First-principles data

With PBE, we obtain for δ′-NbN (+1.6% biaxial strain in the (0001) plane) (remark: without LO-TO splitting) a highest phonon wavenumber at q = 0 (without LO–TO splitting) of 625 cm⁻¹.
Calculations on Ti₃Mn (Cmmm) with PET-OMat-S (machine-learned potential) (remark: without LO-TO splitting) yield a highest phonon wavenumber at q = 0 (without LO–TO splitting) of 251 cm⁻¹.
Calculations on a freestanding sheet of HfSeTe with PET-OMat-S (machine-learned potential) (remark: without LO-TO splitting) yield a highest phonon wavenumber at q = 0 (without LO–TO splitting) of 199 cm⁻¹.
Calculations on MgZnW2O8 (P2) with PET-OMAD-S (machine-learned potential) (remark: without LO-TO splitting) yield a highest phonon wavenumber at q = 0 (without LO–TO splitting) of 887 cm⁻¹.
With PBEsol, we obtain for a freestanding sheet of MgCl₂ (remark: without LO-TO splitting) a highest phonon wavenumber at q = 0 (without LO–TO splitting) of 396 cm⁻¹.
With SevenNet-l3i5+D3(BJ) (machine-learned potential), we obtain for Li₂TaNbO₆ (C2) (remark: without LO-TO splitting) a highest phonon wavenumber at q = 0 (without LO–TO splitting) of 743 cm⁻¹.
With Stillinger-Weber (force field), we obtain for Hg₈S₂Se₃Te₃ (Pm) (remark: without LO-TO splitting) a highest phonon wavenumber at q = 0 (without LO–TO splitting) of 329 cm⁻¹.
Calculations on RbCdSb (P4/nmm) (+1.2% biaxial strain in the (001) plane) with LDA (remark: without LO-TO splitting) yield a highest phonon wavenumber at q = 0 (without LO–TO splitting) of 146 cm⁻¹.
Calculations on GaAs (P63mc) (on the lattice of GaP) with PBEsol (remark: without LO-TO splitting) yield a highest phonon wavenumber at q = 0 (without LO–TO splitting) of 303 cm⁻¹. In the lab, GaAs (P63mc) shows a highest zone-centre phonon of 267 cm⁻¹ (nanostructure, Raman scattering at room temperature).
With LDA, we obtain for half-Heusler ZrCoSb (remark: without LO-TO splitting) a highest phonon wavenumber at q = 0 (without LO–TO splitting) of 245 cm⁻¹.
With PET-MAD-S 1.6 (machine-learned potential), we obtain for Ti₄AlN₃ (P6₃/mmc) (+2% biaxial strain in the (0001) plane, other dimensions held) (remark: without LO-TO splitting) a highest phonon wavenumber at q = 0 (without LO–TO splitting) of 565 cm⁻¹. Measurements on unstrained Ti4AlN3 (P63/mmc) find a highest zone-centre phonon of 592 cm⁻¹ (300 K, Raman scattering).
Calculations on α-As2Te3 (C2/m) with LDA (remark: without LO-TO splitting) yield a highest phonon wavenumber at q = 0 (without LO–TO splitting) of 194 cm⁻¹. When As2Te3 (C2/m) is measured, the highest zone-centre phonon is 200 cm⁻¹ (alpha, monoclinic, powder, 300 K, Raman spectroscopy).
With WC, we obtain for rutile TiO2 (P42/mnm) (+2.25% biaxial strain in the (001) plane, other dimensions held) (remark: without LO-TO splitting) a highest phonon wavenumber at q = 0 (without LO–TO splitting) of 747 cm⁻¹. Measurements on unstrained TiO2 (rutile, P42/mnm) find a highest zone-centre phonon of 826 cm⁻¹ (B2g, highest Raman-active mode).
Calculations on MgCdZnTe3 (P3m1) (+1% biaxial strain in the (0001) plane, other dimensions held) with PBE (remark: without LO-TO splitting) yield a highest phonon wavenumber at q = 0 (without LO–TO splitting) of 249 cm⁻¹.
Calculations on Sn₂Ge₃Si₃ (P3m1) with PET-OMAD-S (machine-learned potential) (remark: without LO-TO splitting) yield a highest phonon wavenumber at q = 0 (without LO–TO splitting) of 429 cm⁻¹.
Calculations on a sheet of PtS with r2SCAN (remark: without LO-TO splitting) yield a highest phonon wavenumber at q = 0 (without LO–TO splitting) of 325 cm⁻¹.
With PBEsol, we obtain for cubic TaC (remark: without LO-TO splitting) a highest phonon wavenumber at q = 0 (without LO–TO splitting) of 565 cm⁻¹.
Calculations on HfMoN2 (Imm2) with PET-OMat-S (machine-learned potential) (remark: without LO-TO splitting) yield a highest phonon wavenumber at q = 0 (without LO–TO splitting) of 575 cm⁻¹.
Calculations on MoAg (P21/m) with PBEsol (remark: without LO-TO splitting) yield a highest phonon wavenumber at q = 0 (without LO–TO splitting) of 229 cm⁻¹.
Calculations on MgO (F-43m) with PBEsol (remark: without LO-TO splitting) yield a highest phonon wavenumber at q = 0 (without LO–TO splitting) of 500 cm⁻¹. When MgO (rocksalt, Fm-3m) is measured, the highest zone-centre phonon is 396 cm⁻¹ (single crystal, 300 K, infrared spectroscopic ellipsometry).
With LDA, we obtain for a freestanding sheet of BiSbCl₆ (remark: without LO-TO splitting) a highest phonon wavenumber at q = 0 (without LO–TO splitting) of 276 cm⁻¹.
Calculations on Hf₄ZrC₄P (R3m) with MACE-MPA-0 (machine-learned potential) (remark: without LO-TO splitting) yield a highest phonon wavenumber at q = 0 (without LO–TO splitting) of 652 cm⁻¹.
With PBE, we obtain for HfLu (P6̄m2) (remark: without LO-TO splitting) a highest phonon wavenumber at q = 0 (without LO–TO splitting) of 112 cm⁻¹.
With SevenNet-0 (machine-learned potential), we obtain for Pt₂Pd₂GeSi₃ (Pm) (remark: without LO-TO splitting) a highest phonon wavenumber at q = 0 (without LO–TO splitting) of 320 cm⁻¹.